Calculated properties

Compound & Symmetry & System & Functional & Remark & Result & experiment \\
\hline
LaLiMgPd$_2$ & I$\bar{4}$m2 & - & PET-OMAD-S (machine-learned potential) & - & C$_{11}$ 48.88 GPa; C$_{12}$ 86.06 GPa; C$_{13}$ 36.29 GPa; C$_{33}$ 124.1 GPa; C$_{44}$ 18.85 GPa & - \\
CGe$_2$Pb$_2$Sn & I$\bar{4}$m2 & - & HSE & - & V/N 26.0 Å³/atom & - \\
orthorhombic Al1 Ge1 Nb2 Si1 & Imm2 & - & r²SCAN & without LO-TO splitting & highest-frequency Γ mode without LO–TO splitting 439 1/cm & - \\
SbTaO4 & I41/a & - & HSE & - & calculated lowest direct band-gap energy E$_{dir}$ 3.745 eV; hole conductivity effective mass (directional harmonic mean) 0.999 m₀ & SbTaO4 (Pna21): band gap = 3.7 eV (powder, diffuse reflectance) \\
MoO$_{12}$Y$_6$ & R$\bar{3}$ & -1.5% uniaxial strain along [11-20] & r²SCAN & - & V/N 13.4 Å³/atom & - \\
AuTi$_2$V & Ama2 & - & r²SCAN & - & resistivity ρ at 300 K 51.2 micro-ohm cm & - \\
CMgSc$_2$ & R$\bar{3}$m & - & GGA-PBEsol & - & lowest zone-center optical phonon frequency (negative if imaginary) 91.42 1/cm; ab-plane electron-phonon resistivity at 300 K 19.51 micro-ohm cm; phonon-induced electrical resistivity in the c direction at 300 K 244.4 micro-ohm cm; electron-phonon coupling constant λ 0.250; electronic MFP λ$_e$ (T = 300 K) 6.552 nm & - \\
Ba$_2$F$_2$Te$_2$Zn & P$\bar{4}$m2 & +1.12% shear strain between [001] and [100] & HISS & - & calculated bandgap 2.70 eV & - \\
AlCoIrZr & F$\bar{4}$3m & -1.2% biaxial strain in the (001) plane & vdW-DF-cx & - & V/N 14.7 Å³/atom & - \\
LiPRuZr & F$\bar{4}$3m & - & HSE & - & calculated bandgap 1.95 eV & - \\
wurtzite CdS & P6$_3$mc & +2.25% shear strain between [0001] and [1-100] & GGA-PBEsol & - & E$_{strain}$ 0.593 meV per atom; stress in shear 0.338 GPa & - \\
Cu$_2$Ga$_2$STe$_3$ & C2 & +2% biaxial strain in the (001) plane & PET-MAD-S 1.6 (machine-learned potential) & - & E$_{strain}$ 5.479 meV per atom; average in-plane stress (σ$_{xx}$ + σ$_{yy}$)/2 (tensile > 0) 1.739 GPa & - \\
HgPb$_3$S$_2$Te$_2$ & P3m1 & - & OFR2 & - & V/N 35.6 Å³/atom & - \\
BaCu$_2$Mg$_2$ & I4/mmm & -0.75% uniaxial strain along [001] & r²SCAN & - & length of lattice vector a 4.412 Å; c lattice constant 12.09 Å; D$_{calc}$ 4.416 g/cm³; ⟨d$_{NN}$⟩ 2.838 Å; minimum first-shell distance around Ba 3.381 Å; first-shell Ba bond distance (max.) 3.742 Å & - \\
CuHfLi$_3$Zn & R3m & - & r²SCAN & - & V/N 14.5 Å³/atom & - \\
H$_2$HfSe & R3m & - & PET-OMAD-S (machine-learned potential) & - & bulk modulus K 124 GPa & - \\
O$_2$Te & Fdd2 & at 10 GPa & HSE & - & length of lattice vector a 7.571 Å; c lattice constant 4.140 Å; D$_{calc}$ 6.619 g/cm³; ⟨d$_{NN}$⟩ 1.879 Å; minimum first-shell distance around O 1.879 Å; first-shell O bond distance (max.) 2.083 Å & O2Te (paratellurite, P41212) at ambient pressure: density = 5.9 g/cm³ (single crystal, 293 K) \\
AlP & P4$_2$/mnm & - & r²SCAN & - & length of lattice vector a 6.643 Å; c lattice constant 3.898 Å; D$_{calc}$ 2.238 g/cm³; ⟨d$_{NN}$⟩ 2.355 Å; average distance between Al and its 4 nearest neighbours 2.372 Å & AlP (F-43m): density = 2.424 g/cm³ \\
CuAl & Pnma & - & PET-OMat-S (machine-learned potential) & - & V/N 14.1 Å³/atom & CuAl (C2/m): volume = 14.03 Å³/atom (diffraction) \\
RuTa$_2$W & Fm$\bar{3}$m & - & r²SCAN & doubtful: the average over energy may be far from the value at the Fermi level itself, and can even change the other way & electronic density of states near the Fermi level (within about 0.2 eV) 0.275 states/eV per atom & - \\
WSSe & R3m & +1% biaxial strain in the (0001) plane & GFN1-xTB (tight binding) & doubtful: it relaxed to a cell whose proportions differ from the given one's by over 8% & calculated lowest direct band-gap energy E$_{dir}$ 1.983 eV & WSSe (alloy, P63/mmc): optical gap = 1.77 eV (1 layer, micro-photoluminescence peak) \\
Sb$_4$Si$_3$ & P6$_3$/m & - & HSE & - & calculated bandgap 0.00 eV & - \\
RhGeO4 & Cmmm & +2% uniaxial strain along [010] & HSE & without LO-TO splitting & highest-frequency Γ mode without LO–TO splitting 803 1/cm & - \\
MgMoRh2 & P4/mmm & - & r²SCAN & - & formation energy per atom -0.33 eV/atom & - \\
Mg2Sn2GeO8 & C2 & - & GGA-PBEsol & doubtful & hole conductivity effective mass (directional harmonic mean) 2.496 m₀ & - \\
CdK$_2$STe$_2$Zn & Cm & - & r²SCAN & - & average high-frequency dielectric constant 5.227; long-wavelength refractive index n$_∞$ averaged over polarisation directions 2.286 & - \\
Al$_4$InN$_2$P$_3$ & R3m & - & HSE & - & formation energy per atom -0.56 eV/atom & - \\
Ga4PSb3 & P3m1 & on the lattice of In4PSb3 & r²SCAN & - & ⟨d$_{NN}$⟩ 2.707 Å; average of the 4 shortest interatomic distances from the Ga site 2.772 Å & - \\
SrTiIrIn & F-43m & - & WC & doubtful: it includes the strain energy of another functional's geometry & formation energy per atom -0.06 eV/atom & - \\
In2S2Se & Immm & on the lattice of Sc2S2Se & optB88-vdW & - & calculated bandgap 0.18 eV & - \\
CoSnTa & F$\bar{4}$3m & on the lattice of VCoSn & DD-RSH-CAM & - & calculated lowest direct band-gap energy E$_{dir}$ 1.453 eV; largest atomic spin magnetic moment 0.000 Bohr magnetons & - \\
NbO & Pm-3m & +0.5% uniaxial strain along [111] & HSE12s & - & calculated bandgap 0.00 eV & unstrained NbO (NaCl type, Pm-3m): band gap = 0 eV (a metal, no gap) \\